{"compound": "Mg2GeO4 (magnesium orthogermanate)", "space_group": "P-3m1", "system": "ε_biax = -0.5% in the (0001) plane", "method": "HSE06@PBE", "computed electronic band gap [eV]": 5.14, "experiment": "Mg2GeO4 (spinel, Fd-3m): optical gap = 5.1 eV (film, spectroscopic ellipsometry)"}
{"compound": "6H-zinc sulphide", "space_group": "P63mc", "system": "ε_biax = +0.8% in the (0001) plane", "method": "DFT-PBEsol", "computed electronic band gap [eV]": 2.05, "experiment": "unstrained ZnS (6H, P63mc): band gap = 3.84 eV"}
{"compound": "MoReS3Se", "space_group": "P3m1", "method": "rev-vdW-DF2", "computed electronic band gap [eV]": 0.00}
{"compound": "MgMnSe2", "space_group": "P-4m2", "system": "at 0.5 GPa", "method": "r²SCANh", "computed electronic band gap [eV]": 3.58}
{"compound": "A15 Ti3Hg", "method": "RPBE", "computed electronic band gap [eV]": 0.00}
{"compound": "LiSnN", "space_group": "P63mc", "method": "HSE06@PBE", "computed electronic band gap [eV]": 1.36}
{"compound": "AgSbO3", "space_group": "Fd-3m", "method": "DFT-PBE", "remark": "doubtful: the gap is so narrow that the bands may be crossed or inverted", "computed electronic band gap [eV]": 0.10, "experiment": "band gap = 2.3 eV (powder, spectroscopic ellipsometry)"}
{"compound": "ordered Ga0.75Al0.25P0.25As0.75", "space_group": "Cm", "method": "DFT (LDA)", "computed electronic band gap [eV]": 0.56}
{"compound": "TiVMn2B2", "space_group": "Fmm2", "method": "DFT (r2SCAN)", "computed electronic band gap [eV]": 0.00}
{"compound": "zinc-blende ZnSe", "space_group": "F-43m", "system": "+2% uniaxial strain along [111]", "method": "DFT-PBEsol", "computed electronic band gap [eV]": 1.13, "experiment": "unstrained ZnSe (zincblende, F-43m): band gap = 2.7 eV (298 K)"}
{"compound": "Se (selenium)", "space_group": "P3121", "method": "r²SCAN+D3(BJ)", "computed electronic band gap [eV]": 1.07, "experiment": "band gap = 1.74 eV (hexagonal, 300 K)"}
{"compound": "GaYN2", "space_group": "P3m1", "method": "GW (G0W0@PBE)", "computed electronic band gap [eV]": 1.31}
{"compound": "ordered AlTe0.25Se0.25S0.5", "system": "2D slab", "method": "GLLB-SC", "computed electronic band gap [eV]": 2.62}
{"compound": "MgZnSe2", "space_group": "P4/mmm", "system": "+2.25% shear strain between [110] and [001]", "method": "WC", "computed electronic band gap [eV]": 0.00}
{"compound": "HfSnO4", "space_group": "P21/c", "method": "DFT-PBEsol", "computed electronic band gap [eV]": 2.26}
{"compound": "PbZnSnSe4", "space_group": "I-4", "system": "ε_[001] = -2%, uniaxial", "method": "DFT-PBEsol", "computed electronic band gap [eV]": 0.42}